Calculated properties

Calculations on MnPd$_{5}$ intermetallic (Cmmm, #65) with MVS yield a density of states N(E) averaged over approximately E$_{F}$ ± 0.2 eV of 0.865 states/eV per atom, an electron spin polarization in an energy window around E$_{F}$ of -25.14 % and a largest atomic spin magnetic moment of 4.170 μ_B.

Calculations on ZrTi2Te6 (P-31m) with rVV10 yield a density of states N(E) averaged over approximately E$_{F}$ ± 0.2 eV of 0.494 states/eV per atom, a G$_{VRH}$ of 18.90 GPa, an E$_{Hill}$ of 47.60 GPa, a second-order elastic constant C$_{11}$ of 72.11 GPa, a second-order elastic constant C$_{12}$ of 20.58 GPa and a second-order elastic constant C$_{13}$ of 17.74 GPa.

With DFT (LDA), we obtain for HfSeTe (P3m1, #156) (+3% biaxial strain parallel to (0001)) a density of states N(E) averaged over approximately E$_{F}$ ± 0.2 eV of 0.200 states/eV per atom, a mean Fermi speed of 3.420 10⁵ m/s and an average in-plane stress (tensile positive) of 2.893 GPa.

Calculations on TiPtAu$_{2}$ intermetallic (P4/mmm, #123) with DFT (r2SCAN) (remark: doubtful: two programs disagree under PBEsol) yield a density of states N(E) averaged over approximately E$_{F}$ ± 0.2 eV of 1.055 states/eV per atom, a largest atomic spin magnetic moment of 1.213 μ_B, a Drude plasma frequency for light polarized in the basal plane of 4.516 eV, a free-carrier plasma energy in the c direction of 3.532 eV, a ρ × λ (directional average) of 11.39 10⁻¹⁶ Ω m² and a resistivity–mean free path product in the basal plane of 10.55 10⁻¹⁶ Ω m².

With DFT-PBEsol, we obtain for AgAu$_{2}$Al intermetallic (Cm, #8) (constrained to the MgAu$_{2}$Al lattice) a density of states N(E) averaged over approximately E$_{F}$ ± 0.2 eV of 0.302 states/eV per atom, a mean Fermi speed of 9.752 10⁵ m/s, a directionally averaged bare plasma frequency of 7.297 eV and a ρ × λ (directional average) of 10.15 10⁻¹⁶ Ω m².

Calculations on Hf$_{4}$IrAu intermetallic (P4/mmm, #123) (+3% strain applied along the [001] axis) with DFT (LDA) yield a density of states N(E) averaged over approximately E$_{F}$ ± 0.2 eV of 0.520 states/eV per atom and a uniaxial stress (+ tensile, − compressive) of 3.050 GPa.

Calculations on rhodium copper germanide (Rh$_{2}$CuGe) (Fm$\bar{3}$m, #225) with DFT (LDA) yield a density of states N(E) averaged over approximately E$_{F}$ ± 0.2 eV of 0.376 states/eV per atom and a mean Fermi speed of 5.327 10⁵ m/s.

With BEEF-vdW, we obtain for TaCoRh (C2/m) (-1.5% biaxial strain in the (001) plane, other dimensions held) a density of states N(E) averaged over approximately E$_{F}$ ± 0.2 eV of 0.764 states/eV per atom, an energy difference ΔE with respect to the unstrained lattice of 11.98 meV atom⁻¹ and an average in-plane stress (tensile positive) of -8.978 GPa.

Calculations on TiCo2Al3 (P4/mmm) with hybrid DFT (HSE06) yield a density of states N(E) averaged over approximately E$_{F}$ ± 0.2 eV of 0.352 states/eV per atom.

Calculations on scandium tin telluride (ScSnTe) (P4/nmm, #129) (external pressure of 2 GPa) with r²SCAN+SOC yield a density of states N(E) averaged over approximately E$_{F}$ ± 0.2 eV of 0.458 states/eV per atom.

Calculations on indium telluride (InTe) (Fm$\bar{3}$m, #225) (shear strain of +3% between the [001] and [110] directions) with DFT-PBEsol yield a density of states N(E) averaged over approximately E$_{F}$ ± 0.2 eV of 0.462 states/eV per atom, a mean Fermi speed of 10.05 10⁵ m/s, an energy difference ΔE with respect to the unstrained lattice of 1.212 meV atom⁻¹ and a shear component of the stress tensor of 0.436 GPa.

Calculations on SiPdGe (P$\bar{6}$2m, #189) with DFT (LDA) yield a density of states N(E) averaged over approximately E$_{F}$ ± 0.2 eV of 0.471 states/eV per atom.

With hybrid DFT (HSE06), we obtain for Tb$_{2}$O$_{2}$S (P$\bar{3}$m1, #164) a density of states N(E) averaged over approximately E$_{F}$ ± 0.2 eV of 1.052 states/eV per atom, an electron spin polarization in an energy window around E$_{F}$ of -100 % and a largest atomic spin magnetic moment of 5.922 μ_B. Experimentally, it has an ordered moment of 7.2 μB (single crystal, for Tb, 4.2 K, single-crystal neutron diffraction).

Calculations on PtAgIn$_{6}$ intermetallic (P$\bar{6}$m2, #187) with DFT (r2SCAN) (remark: doubtful: it relaxed to a cell whose proportions differ from the given one's by over 8%) yield a density of states N(E) averaged over approximately E$_{F}$ ± 0.2 eV of 0.397 states/eV per atom.

Calculations on TiMoRuPt intermetallic (Ama2, #40) with SG4 yield a density of states N(E) averaged over approximately E$_{F}$ ± 0.2 eV of 0.973 states/eV per atom.

With optPBE-vdW, we obtain for Ta$_{5}$In$_{3}$ intermetallic (Cmmm, #65) a density of states N(E) averaged over approximately E$_{F}$ ± 0.2 eV of 0.589 states/eV per atom.

Calculations on ordered Ga$_{0.5}$In$_{0.5}$Bi (R3m, #160) with DFT-PBEsol yield a density of states N(E) averaged over approximately E$_{F}$ ± 0.2 eV of 0.131 states/eV per atom.

With DFT-PBEsol, we obtain for Ta$_{2}$PtPd intermetallic (Cmmm, #65) a density of states N(E) averaged over approximately E$_{F}$ ± 0.2 eV of 0.641 states/eV per atom, a mean Fermi speed of 5.473 10⁵ m/s, a G$_{VRH}$ of 107.4 GPa, an E$_{Hill}$ of 281.9 GPa, a VRH Poisson's ratio of 0.313 and a speed of sound (longitudinal, polycrystalline) of 4.760 km/s.

With DFT-PBEsol, we obtain for C11b HfPd$_{2}$ a density of states N(E) averaged over approximately E$_{F}$ ± 0.2 eV of 0.620 states/eV per atom and a mean Fermi speed of 4.123 10⁵ m/s.

Calculations on La3AlO (Pm-3m) (+3.38% shear strain between [110] and [001]) with LAK yield a density of states N(E) averaged over approximately E$_{F}$ ± 0.2 eV of 0.587 states/eV per atom, an energy difference ΔE with respect to the unstrained lattice of 3.495 meV atom⁻¹ and a shear component of the stress tensor of 1.259 GPa.

Calculations on B11 TiAu (+1.6% strain applied along the [001] axis) with DFT-PBEsol yield a density of states N(E) averaged over approximately E$_{F}$ ± 0.2 eV of 0.520 states/eV per atom, a mean Fermi speed of 4.297 10⁵ m/s, an energy difference ΔE with respect to the unstrained lattice of 1.662 meV atom⁻¹ and a uniaxial stress (+ tensile, − compressive) of 1.934 GPa.

With WC, we obtain for HfZrMoPt intermetallic (P4mm, #99) a density of states N(E) averaged over approximately E$_{F}$ ± 0.2 eV of 0.688 states/eV per atom and a mean Fermi speed of 3.840 10⁵ m/s.

With HSEsol, we obtain for CrNi$_{3}$ intermetallic (Pm$\bar{3}$m, #221) (constrained to the CrIr$_{3}$ lattice) (remark: doubtful: the cells may be in different spin or electronic states, so their differences needn't come from the stated change) a density of states N(E) averaged over approximately E$_{F}$ ± 0.2 eV of 0.996 states/eV per atom, an electron spin polarization in an energy window around E$_{F}$ of -51.73 % and a largest atomic spin magnetic moment of 3.652 μ_B.

Calculations on C15b CaMgNi$_{4}$ with DFT (LDA) yield a density of states N(E) averaged over approximately E$_{F}$ ± 0.2 eV of 1.074 states/eV per atom.

With r²SCAN+SOC, we obtain for ZrVPb (I4/mmm) a density of states N(E) averaged over approximately E$_{F}$ ± 0.2 eV of 0.597 states/eV per atom.

With hybrid DFT (HSE06), we obtain for WPtCu intermetallic (P$\bar{6}$m2, #187) (constrained to the NbPtCu lattice) a density of states N(E) averaged over approximately E$_{F}$ ± 0.2 eV of 0.332 states/eV per atom and a mean Fermi speed of 6.011 10⁵ m/s.

With DFT-PBEsol, we obtain for tantalum tungsten niobium carbide (TaWNb$_{2}$C$_{4}$) (P3m1, #156) a density of states N(E) averaged over approximately E$_{F}$ ± 0.2 eV of 0.635 states/eV per atom, a G$_{VRH}$ of 154.5 GPa, an E$_{Hill}$ of 399.0 GPa, a second-order elastic constant C$_{11}$ of 542.7 GPa, a second-order elastic constant C$_{12}$ of 193.4 GPa and a second-order elastic constant C$_{13}$ of 158.4 GPa.

Calculations on Co2AgSi2 (P4/mbm) with hybrid DFT (HSE06) yield a density of states N(E) averaged over approximately E$_{F}$ ± 0.2 eV of 0.209 states/eV per atom.

With DFT (r2SCAN), we obtain for ScRu2Ga (Fm-3m) a density of states N(E) averaged over approximately E$_{F}$ ± 0.2 eV of 1.086 states/eV per atom, a mean Fermi speed of 3.594 10⁵ m/s, a directionally averaged bare plasma frequency of 5.523 eV and a ρ × λ (directional average) of 6.619 10⁻¹⁶ Ω m².

With LDA (VWN)+SOC, we obtain for PtZn2 (P-3m1) a density of states N(E) averaged over approximately E$_{F}$ ± 0.2 eV of 0.405 states/eV per atom.

With optB86b-vdW, we obtain for MoPd3Zn2 (P4/mmm) a density of states N(E) averaged over approximately E$_{F}$ ± 0.2 eV of 0.504 states/eV per atom.

Calculations on Ba$_{2}$AlAu intermetallic (Amm2, #38) with mBEEF yield a density of states N(E) averaged over approximately E$_{F}$ ± 0.2 eV of 0.683 states/eV per atom and a mean Fermi speed of 3.352 10⁵ m/s.